Calculated properties

1. Au₃Ag intermetallic (Pmm2, #25): HSE Fermi-surface average of v_F 13.41 10⁵ m/s
2. silver gold antimonide (AgAu₂Sb) (Pmmm, #47): DFT-LDA (remark: doubtful) Fermi-surface average of v_F 10.14 10⁵ m/s
3. PbSe (Pm-3m), at 2 GPa: MS-B86bl Fermi-surface average of v_F 5.094 10⁵ m/s
4. Fe₂MnPd intermetallic (Fm-3m, #225), at 10 GPa: GGA-PBEsol Fermi-surface average of v_F 1.769 10⁵ m/s, maximum local spin moment 2.535 Bohr magnetons
5. BaLa₂Ir intermetallic (R-3m, #166), +0.5% biaxial strain in the (0001) plane: GGA-PBEsol (remark: doubtful) Fermi-surface average of v_F 2.956 10⁵ m/s
6. AgAuNiSn intermetallic (P3m1, #156), at 5 GPa: HSEsol (remark: doubtful) Fermi-surface average of v_F 5.781 10⁵ m/s
7. WRhNi₂ intermetallic (I4/mmm, #139), -1.5% biaxial strain in the (100) plane: WC Fermi-surface average of v_F 3.224 10⁵ m/s
8. MgAg2Zn (P4/mmm), on the lattice of MgAg2Sn: WC (remark: doubtful) Fermi-surface average of v_F 11.54 10⁵ m/s
9. B2 AgLa: GGA-PBEsol Fermi-surface average of v_F 4.718 10⁵ m/s, shear modulus (VRH average) 11.91 GPa, E_Hill 33.41 GPa, elastic constant C11 62.34 GPa, elastic constant C12 54.87 GPa, elastic constant C44 24.54 GPa; vs observed: C11 60.3 GPa (270 K, elastic constant measurement), C12 43.2 GPa (270 K, elastic constant measurement), C44 20.9 GPa (270 K, elastic constant measurement)
10. L12 VRh₃, +1.6% biaxial strain in the (001) plane, other dimensions held: GGA-PBEsol Fermi-surface average of v_F 4.702 10⁵ m/s, strain energy E_s 13.02 meV atom⁻¹, average in-plane stress (tensile positive) 9.620 GPa
11. anti-CdI2-type Ta₂C, -1.5% biaxial strain in the (10-10) plane: GGA-PBEsol (remark: doubtful) Fermi-surface average of v_F 4.004 10⁵ m/s
12. Hf₂Sn intermetallic (I4/mmm, #139), -1.5% biaxial strain in the (001) plane: r2SCAN+SOC Fermi-surface average of v_F 3.258 10⁵ m/s, strain energy E_s 6.595 meV atom⁻¹, average in-plane stress (tensile positive) -3.305 GPa
13. Cu3Ag (Pmm2): HSE (remark: doubtful) Fermi-surface average of v_F 11.47 10⁵ m/s
14. L12 Fe₃Pt (Pm-3m, #221), +4.5% uniaxial strain along [110]: r2SCAN+rVV10 Fermi-surface average of v_F 4.403 10⁵ m/s, spin polarization ratio near the Fermi energy -60.10 %, maximum local spin moment 3.084 Bohr magnetons; vs observed: unstrained Fe3Pt (ordered fcc, Pm-3m): ordered moment 2.7 μB (for Fe)
15. AgCu (P4/mmm), +1% uniaxial strain along [100]: BEEF-vdW (remark: doubtful) Fermi-surface average of v_F 11.79 10⁵ m/s
16. Ni₃Fe intermetallic (I4/mmm, #139): r2SCAN+rVV10 Fermi-surface average of v_F 2.829 10⁵ m/s, spin polarization ratio near the Fermi energy -67.54 %, maximum local spin moment 3.120 Bohr magnetons; vs observed: Ni3Fe (Cu3Au type, Pm-3m): ordered moment 2.97 μB (for Fe, ordered, neutron diffraction)
17. Ti₃Sn intermetallic (Pm-3m, #221), +3.38% shear strain between [110] and [001]: AM05 (remark: doubtful) Fermi-surface average of v_F 1.890 10⁵ m/s
18. InBi₂ intermetallic (P6/mmm, #191), +1.6% uniaxial strain along [1-100], other dimensions held: optB88-vdW (remark: doubtful) Fermi-surface average of v_F 9.927 10⁵ m/s
19. ruthenium silicide (RuSi) (P6₃/mmc, #194): DFT-LDA (remark: doubtful) Fermi-surface average of v_F 2.323 10⁵ m/s
20. WCoNi₂ intermetallic (I4/mmm, #139): GGA-PBEsol Fermi-surface average of v_F 2.679 10⁵ m/s, shear modulus (VRH average) 124.3 GPa, E_Hill 325.8 GPa, elastic constant C11 390.0 GPa, elastic constant C12 259.7 GPa, elastic constant C13 215.4 GPa
21. L12 Ni₃Sn, -2.4% uniaxial strain along [001]: r²SCAN Fermi-surface average of v_F 1.598 10⁵ m/s, strain energy E_s 3.761 meV atom⁻¹, axial stress under uniaxial loading (tensile positive) -3.965 GPa
22. copper indium antimonide (CuInSb) (I4mm, #107): r²SCAN (remark: doubtful) Fermi-surface average of v_F 9.426 10⁵ m/s
23. Ni3Ga (I4/mmm): r²SCAN Fermi-surface average of v_F 1.806 10⁵ m/s, shear modulus (VRH average) 71.95 GPa, E_Hill 193.3 GPa, elastic constant C11 282.0 GPa, elastic constant C12 140.8 GPa, elastic constant C13 192.4 GPa
24. NiPd₂Fe intermetallic (P4/mmm, #123): GGA-PBEsol (remark: doubtful) Fermi-surface average of v_F 2.812 10⁵ m/s